DFT results

- tantalum pentoxide in Pbam, No. 55, +2% uniaxial deformation along [100]: HSE06@PBE calculated smallest direct gap 4.837 eV; vs experimental value: unstrained Ta2O5 (Amm2): band gap 4.0 eV (powder, diffuse reflectance)
- Cu3 Ni5 in Cmmm, No. 65: MACE-MPA-0 (machine-learned potential) shear modulus (Hill average) 73.29 GPa, Young's modulus (Hill average) 192.0 GPa, Poisson's ratio (Hill average) 0.310, longitudinal speed of sound in a polycrystal 5.472 km/s, transverse speed of sound in a polycrystal 2.872 km/s, elastic Debye temperature 426.1 K
- O6 Te1 Y2 in I-42m, No. 121: LDA (remark: doubtful) hole mass (harmonic mean over directions) 1.717 m_e
- SrGe2I6 in C2/m: GW (G0W0@r²SCAN) calculated band gap 3.4 eV
- F6 In2 Ti1 in P-3m1, No. 164, +2.4% uniaxial deformation along [1-100]: HSE06 calculated band gap 4.0 eV
- La1 Pd1 in Cmcm, No. 63: HISS volume 26 Å³/atom
- Ga1 Ir7 in Fm-3m, No. 225: vdW-DF-cx (remark: doubtful) density of states within about 0.2 eV of the Fermi level 0.807 states/eV per atom
- Cd4 Mg1 S3 Se2 in R3m, No. 160: HSE06 energy of formation -0.9 eV/atom
- Na3SF in Pm-3m: HSE06 calculated band gap 3.6 eV
- Sc5In4Sn in P4/mmm: OFR2 density of states within about 0.2 eV of the Fermi level 1.026 states/eV per atom
- γ-glycine (C2H5NO2), 4 GPa: DD-r²SCANH calculated band gap 9.2 eV; vs experimental value: C2H5NO2 (P31) at ambient pressure: optical gap 4.86 eV (UV-vis transmission)
- carbon dioxide-III in Cmce, No. 64, 4 GPa: rVV10 calculated smallest direct gap 7.190 eV
- S1 Sb1 in P-3m1, No. 164, biaxial ε∥ = +1%, (0001) plane: vdW-DF3-opt2 volume 26 Å³/atom
- Br4 Cl2 Ru1 Tl2 in C2/m, No. 12, -2.25% biaxial strain parallel to (010), zero out-of-plane strain: SOGGA net moment 0.2 μB/atom
- Sb3Al2P3As2 in R3m: PBEsol volume 26 Å³/atom
- carbon tetrabromide in I-42m, No. 121, 2 GPa: HSE06+D3 lattice constant a 5.442 Å, lattice constant c 9.005 Å, density 4.130 g/cm³, mean distance to the nearest neighbour 1.924 Å, shortest distance from Br to its first shell of neighbours 1.924 Å, longest distance from Br to its first shell of neighbours 1.924 Å; vs experimental value: CBr4 (C2/c) at ambient pressure: density 3.42 g/cm³
- C2 Y3 in R-3m, No. 166: r2SCAN volume 21 Å³/atom
- Cl6 In1 Rb1 Zn1 in P312, No. 149: HSE06 calculated band gap 5.2 eV
- Co1 Ru3 Ta1 Ti3 in P4mm, No. 99: r2SCAN net moment 0.2 μB/atom
- wurtzite aluminum phosphide, biaxial ε∥ = -2.25%, (0001) plane: GLLB-SC calculated smallest direct gap 4.211 eV; vs experimental value: unstrained AlP (zincblende, F-43m): smallest direct gap 3.63 eV (at zone centre, extrapolated to 0 K)
- tin dioxide in I-42d, No. 122: HSE06 elastic constant C33 22.11 GPa, elastic constant C44 7.52 GPa, Poisson's ratio (Hill average) 0.282, longitudinal speed of sound in a polycrystal 2.755 km/s, transverse speed of sound in a polycrystal 1.518 km/s, elastic Debye temperature 176.3 K; vs experimental value: SnO2 (P42/mnm): Poisson's ratio 0.291 (polycrystal, 293 K), transverse speed of sound 3.75 km/s (polycrystal, ultrasonic); SnO2 (rutile, P42/mnm): longitudinal speed of sound 7.02 km/s, Debye temperature 554.8 K (298 K, from elastic constants, Hill average of measured single-crystal constants)
- K1 Rb1 Te1 Zn1 in F-43m, No. 216: PBEsol Poisson's ratio (Hill average) 0.284, longitudinal speed of sound in a polycrystal 2.610 km/s
- NbCo3NiAg in R3m, at 6 GPa: r2SCAN density of states within about 0.2 eV of the Fermi level 0.782 states/eV per atom, spin polarisation near the Fermi level -31.84 %, largest spin moment on one atom 1.598 μB
- Ca1 In1 La1 Li1 in P-43m, No. 215: PBEsol volume 28 Å³/atom